Computed values

compound; symmetry; case; functional; calculated minimum direct band gap [eV]; expt.
zirconium(IV) oxide (ZrO2); -; (001)-oriented film, approximately 8 Å thick, with Sn on the outermost Zr sites; HSE06@PBE; 3.263; -
Bi1 Sb1 Sn1 Te4; R3m; nanosheet, 2-layer slab; HSE03; 0.602; -
epsilon-gallium monotelluride; -; nanosheet, 2-layer slab; r²SCAN+D4; 1.680; GaTe (P63/mmc): smallest direct gap = 1.45 eV (film, optical transmission)
tetragonal indium(II) telluride(101) surface; -; 11.1 Å thick film; DFT (LDA); 0.725; bulk InTe (tetragonal TlSe-type, I4/mcm): band gap = 0.4 eV (77 K, scanning tunnelling spectroscopy)
mercury(II) telluride (HgTe); -; (110)-oriented film, ~12 Å thick; DFT (LDA); 0.361; -
GeSiO4; Cmmm; -; WC; 2.457; -
Sn3SSe5; R3; -; HSE06@PBE; 1.394; Sn3SSe5 (alloy, P-3m1): optical gap = 1.41 eV (300 K, piezoreflectance)
ordered PbS0.5Te0.5; P3m1; -; HSE06@PBE; 0.414; -
ordered In0.5Ga0.5S(100) surface; Pmn2_1; 7.5 Å thick film; HSE06@PBE; 2.262; -
AlGaN2; P3m1; -; HSE06@PBE; 3.870; -
In1 N5 Sc2 Y2; I4/mmm; -; DFT-PBE; 0.333; -
rock-salt sodium iodide; -; -; vdW-DF-cx; 3.751; band gap = 5.9 eV (at an uncertain temperature)
Janus SnSSe; P3m1; sheet, 3 layers; HSEsol; 1.695; -
ordered Hf0.5Zr0.5O2(100) surface; I-4m2; 6.0 Å thick film; HSE06@PBE; 5.809; -
MgO; Pm-3n; -; HSEsol; 4.348; MgO (rock-salt, Fm-3m): band gap = 7.8 eV (approximate)
molybdic anhydride-II; P2_1/m; -; vdW-DF2; 2.527; MoO3 (orthorhombic alpha-MoO3, Pnma): smallest direct gap = 3.2 eV (nanostructure, diffuse reflectance spectroscopy)